| formula | space group | case | method | V/N [Å^3/atom] | observed |
|---|---|---|---|---|---|
| Cu2In2S3Se | C2, #5 | -0.5% uniaxial strain along [010] | DFT-r2SCAN | 22.0 | - |
| CdHgPBr | Pmm2 | at 4 GPa | vdW-DF-cx | 26.6 | - |
| Ta8N5 | P4/mmm | - | DFT-PBEsol | 12.4 | - |
| Ag3PO4 | C2/c, #15 | -2% biaxial strain in the (010) plane | DFT-PBE | 14.3 | unstrained Ag3PO4 (P-43n): volume = 13.68 Å³/atom (diffraction) |